First-principles data

When InGaAlN3 in Imm2 (+2.4% biaxial strain in the (001) plane) is calculated with PBEsol, the calculated band gap is 1.14 eV.

When wurtzite GaN ((0001) in-plane biaxial strain of -0.75%) is calculated with r²SCAN, the volume is 11.6 Å³ per atom. As measured, unstrained GaN (P63mc) has a volume of 11.52 Å³/atom (diffraction).

We ran CHGNet 0.3.0 (machine-learned potential) on cubic SrTiO$_3$ in Pm-3m (+1.5% [110]/[001] shear strain) (remark: without LO-TO splitting) and found that its highest zone-center phonon frequency is 482 cm⁻¹. As measured, unstrained SrTiO3 (cubic perovskite, Pm-3m) has a highest zone-centre phonon of 546 cm⁻¹ (earlier experimental reports).

When rhombohedral CaTiO$_3$ in R3m is calculated with GW (G0W0 from PBE), the calculated smallest direct gap is 4.723 eV. As measured, CaTiO3 (orthorhombic perovskite, Pnma) has a smallest direct gap of 3.5 eV (Gamma-Gamma, approximate).

When a nanosheet of MoVS$_4$ is calculated with PBEsol, the work function is 6.00 eV.

We ran PBE on orthorhombic Ir$_3$Pt in Cmmm (+2.4% [100] uniaxial strain, lateral dimensions fixed) and found that its mean distance to the nearest neighbour is 2.764 Å, its shortest distance from Ir to its first shell of neighbours is 2.764 Å and its longest distance from Ir to its first shell of neighbours is 2.814 Å.

We ran PBEsol on orthorhombic PdNi$_2$ in Immm and found that its lowest optical phonon at the zone centre (negative if imaginary) is 156.5 cm⁻¹.

When orthorhombic TiNiGe$_2$ in Pmn2$_1$ ((001) in-plane biaxial strain of -0.75%) is calculated with r²SCAN, the volume is 14.6 Å³ per atom.

When orthorhombic InSb in Immm is calculated with LDA, the density of states within about 0.4 eV of the Fermi level is 0.416 states/eV per atom.

When C15b HfNi$_5$ (-3% strain applied along the [110] axis) is calculated with PBE, the density is 10.66 g/cm³, the mean distance to the nearest neighbour is 2.445 Å, the shortest distance from Ni to its first shell of neighbours is 2.273 Å, the longest distance from Ni to its first shell of neighbours is 2.914 Å and the mean transverse strain is 0.917 %.

When tetragonal HfO$_2$ in P4$_2$/nmc ((001) in-plane biaxial strain of -1%) is calculated with SCAN, the mean electron effective mass is 0.88 electron masses.

We ran GW (G0W0 from PBE) on rock-salt NaCl in Fm-3m and found that its calculated smallest direct gap is 8.143 eV. Measurements on it find a band gap of 8.5 eV (rock-salt, approximate).

When tetragonal Ca$_2$SnPbO$_6$ in P4/mmm is calculated with TPSS, the volume is 14.3 Å³ per atom.

We ran PBEsol+SOC on a nanosheet of PtSe$_2$ (uniaxially strained in-plane by +1%, normal to a shortest lattice vector) (remark: without LO-TO splitting) and found that its highest zone-center phonon frequency is 231 cm⁻¹.

When hexagonal diamond Si ((0001) in-plane biaxial strain of +1.5%) is calculated with PBEsol, the lowest optical phonon at the zone centre (negative if imaginary) is 94.85 cm⁻¹.

We ran HSE06@PBE on gamma-Si3N4 in Fd-3m and found that its calculated smallest direct gap is 4.790 eV. Experimentally, it has a band gap of 4.8 eV (c (cubic)).